Computed values

Formula; Space group; Case; lab value; Functional; Remark; Result
γ′-Co4N; -; ε_biax = +2.4% in the (001) plane; Co4N (Pm-3m): ordered moment 1.48 μB (film, for Co, 300 K, XMCD); HSEsol; doubtful: the cells may be in different spin or electronic states, so their differences needn't come from the stated change; largest on-site spin moment 2.195 μ_B
Cd2Zn4SeS5; P1; -; -; DFT-r2SCAN; -; static dielectric constant 9.0
TiWNbC3; #156; -; -; PET-MAD-S 1.6 (machine-learned potential); -; "elastic stiffness coefficient c44 63.62 GPa; polycrystalline Poisson's ratio ν (Hill average) 0.351; longitudinal acoustic velocity (polycrystalline average) 6.189 km/s; speed of sound (shear waves, polycrystal) 2.967 km/s; Debye characteristic temperature from elastic data 418.5 K"
Pt2Ta; #63; under uniaxial strain of -0.75% in the [100] direction; -; DFT-HSE06; -; "density of states within about 0.2 eV of the Fermi energy 0.302 states/eV per atom; energy relative to the unstrained structure 4.326 meV/atom; uniaxial normal stress (compression negative) -3.166 GPa"
GaYGe2; #123; -; -; DFT-r2SCAN; doubtful; average band velocity magnitude at EF 8.421 10⁵ m/s
Ga6PdNd; #123; -; -; SevenNet-l3i5 (machine-learned potential); -; bulk modulus B0 75 GPa
TaPd3; Fmmm; -; -; WC; -; density of states within about 0.4 eV of the Fermi energy 0.402 states/eV per atom
CuFeBa4O6; #12; -; -; DFT-PBEsol; -; bulk modulus B0 82 GPa
XA-type CoFe2Si; -; ε_biax = +0.75% in the (001) plane; -; PET-OMat-S (machine-learned potential); -; "energy relative to the unstrained structure 1.080 meV/atom; average in-plane stress (σxx + σyy)/2 (tensile > 0) 2.069 GPa"
AuInBi; P63mc; -; -; DFT-r2SCAN; -; atomic volume 26.7 Å3/atom
AlAgZr2; #47; -; -; SCAN; -; ΔEf -0.30 eV per atom
Li2Na2Cs4TeSe3; #42; at 1.5 GPa; -; PET-OMat-S (machine-learned potential); -; softest optical mode frequency at q = 0 (negative if unstable) 45.91 cm^-1
InTiHf3; #44; -; -; N12; -; atomic volume 20.5 Å3/atom
Sn2CdO2Br2; #12; -; -; r2SCAN+rVV10; -; ΔEf -1.31 eV per atom
TiTe3; P21/m; at 8 GPa; -; r2SCAN+rVV10; -; density of states within about 0.2 eV of the Fermi energy 0.344 states/eV per atom
Ti4ZnInP2; P-6m2; -; -; DFT-PBEsol; -; "density of states within about 0.2 eV of the Fermi energy 0.717 states/eV per atom; shear modulus (VRH average) 54.94 GPa; VRH-averaged elastic modulus E 140.9 GPa; elastic stiffness coefficient c11 163.2 GPa; elastic stiffness coefficient c12 77.43 GPa; elastic stiffness coefficient c13 80.12 GPa"